Simulation summary

AM05 predicts that zirconium molybdenum aluminum nitride (ZrMo$_{2}$AlN$_{4}$) in P3m1 (fixed WMo$_{2}$AlN$_{4}$ cell) has a density of states within about 0.2 eV of the Fermi level of 0.520 states/eV per atom.
LDA predicts that ordered ZnS$_{0.75}$Te$_{0.25}$ in R3m (-4.5% [0001] uniaxial strain) has an energy relative to the unstrained cell of 15.54 meV/atom and a uniaxial stress, positive in tension of -5.203 GPa.
WC predicts that Ti3Ru2In3 in P-62m has a density of states within about 0.2 eV of the Fermi level of 0.767 states/eV per atom.
PBEsol0 gives AlPS$_{3}$Se in P1 a computed smallest direct gap of 3.906 eV.
PBEsol predicts that barium silver antimonide (Ba$_{2}$AgSb) in R3m has a formation energy of -0.55 eV per atom.
HSE06 gives the Y-Zn-Ga compound Y$_{2}$ZnGa in Amm2 (remark: without LO-TO splitting) a highest zone-center phonon of 193 cm⁻¹.
PBEsol predicts that the Li-Ga compound Li$_{3}$Ga in Fm$\bar{3}$m (ε$_{biax}$ = -1.2% in the (110) plane) has a volume of 15.3 Å³ per atom.
LDA predicts that indium oxide (In$_{2}$O$_{3}$) in Pnnm has a computed smallest direct gap of 0.552 eV. Experimentally, In2O3 (cubic, Ia-3) has a band gap of 2.8 eV (direct).
r2SCAN predicts that the Cu-Au-Ag-In compound CuAuAgIn in I$\bar{4}$m2 has a volume of 16.9 Å³ per atom.
GFN1-xTB (tight binding) gives Si4CGe3 in Amm2 a volume of 20.2 Å³ per atom.
PET-MAD-S 1.6 (machine-learned potential) predicts that the Ti-Cd-Cu compound Ti$_{6}$Cd$_{2}$Cu in Fmmm (uniaxial [010] strain of +2.25%, laterally clamped) has a lowest optical phonon at the zone centre (negative if imaginary) of 69.67 cm⁻¹.
r2SCAN+D3(BJ) predicts that niobium titanium tin sulfide (Nb$_{2}$TiSnS$_{8}$) in P$\bar{1}$ has a density of 4.065 g/cm³, a mean distance to the nearest neighbour of 2.465 Å, a lattice constant a of 6.730 Å, a lattice constant b of 6.763 Å, a lattice constant c of 7.028 Å and a mean distance from Sn to its 6 nearest neighbours of 2.563 Å.
r2SCAN gives the Mg-Ni compound MgNi$_{5}$ in Cmmm a formation energy of -0.01 eV per atom.
PBEsol predicts that Pb$_{3}$CdS$_{2}$Se$_{2}$ in R3m (uniaxial [11$\bar{2}$0] strain of -4.5%, laterally clamped) has an energy relative to the unstrained cell of 16.34 meV/atom and a uniaxial stress, positive in tension of -4.857 GPa.
r2SCAN predicts that SnSi5C6 in P1 has a longitudinal speed of sound in a polycrystal of 9.906 km/s, a transverse speed of sound in a polycrystal of 6.136 km/s and an elastic Debye temperature of 888.1 K.
PBEsol predicts that Mg2NBr in R3m has a computed band gap of 1.75 eV.
r2SCAN predicts that lanthanum scandium indium oxide (La$_{2}$ScInO) in P4/mmm has a lowest optical phonon at the zone centre (negative if imaginary) of 52.31 cm⁻¹.
PBEsol gives HgSb$_{2}$Te$_{2}$Cl$_{2}$ in C2/m an electron effective mass of 0.11 electron masses.
r2SCAN predicts that Ca3W2P6 in I4/mmm has a volume of 22.5 Å³ per atom.
PBEsol+SOC predicts that calcium vanadium oxide (Ca$_{2}$VO$_{4}$) in I4/mmm (fixed Sr$_{2}$VO$_{4}$ cell) has a density of states within about 0.2 eV of the Fermi level of 0.314 states/eV per atom, a largest spin moment on one atom of 0.800 μB and a largest orbital moment on one atom, in size of 0.025 μB.
AM05 predicts that the Zr-Al compound Zr$_{2}$Al in I4/mcm has a formation energy of -0.32 eV per atom.
PET-OMat-S (machine-learned potential) gives nickel tin oxide (NiSnO$_{3}$) in R$\bar{3}$ (-1.5% [11$\bar{2}$0] uniaxial strain) a lowest optical phonon at the zone centre (negative if imaginary) of 137.9 cm⁻¹.
HSE06 predicts that hafnium tungsten nitride (Hf$_{2}$WN$_{3}$) in Immm (fixed Hf$_{2}$CrN$_{3}$ cell) has a density of states within about 0.2 eV of the Fermi level of 0.225 states/eV per atom.
LDA predicts that magnesium zinc oxide (MgZn$_{2}$O$_{3}$) in I$\bar{4}$m2 (ε$_{biax}$ = -2% in the (001) plane) has a computed smallest direct gap of 1.619 eV. Measurements on MgZn2O3 (alloy, P63mc) find a band gap of 3.99 eV (film, optical transmission).
rev-vdW-DF2 predicts that WC-type RuB has a volume of 10.2 Å³ per atom.
r2SCAN predicts that Ba$_{2}$SiF$_{8}$ in C2/m (remark: without LO-TO splitting) has a highest zone-center phonon of 790 cm⁻¹.
PBEsol gives AlB2N3 in I-4m2 (at 6 GPa) (remark: without LO-TO splitting) a highest zone-center phonon of 1124 cm⁻¹.
r2SCAN+SOC predicts that wurtzite InSb has a volume of 35.2 Å³ per atom. In experiments on InSb (F-43m), the volume is 33.85 Å³/atom (diffraction).
r2SCAN predicts that the Ca-La-Zn compound CaLaZn$_{4}$ in F$\bar{4}$3m has a density of 5.997 g/cm³, a mean distance to the nearest neighbour of 2.935 Å, a lattice constant a of 7.873 Å and a mean distance from the La site to its 16 nearest neighbours of 3.299 Å.
r2SCAN gives CsHSe in P2$_{1}$/m an electron effective mass of 0.38 electron masses.
HSE06 predicts that MgLaNO in P4/mmm has a computed band gap of 1.20 eV.
r2SCAN gives the Mo-Pt-Ni compound Mo$_{2}$PtNi in P4/mmm a volume of 14.1 Å³ per atom.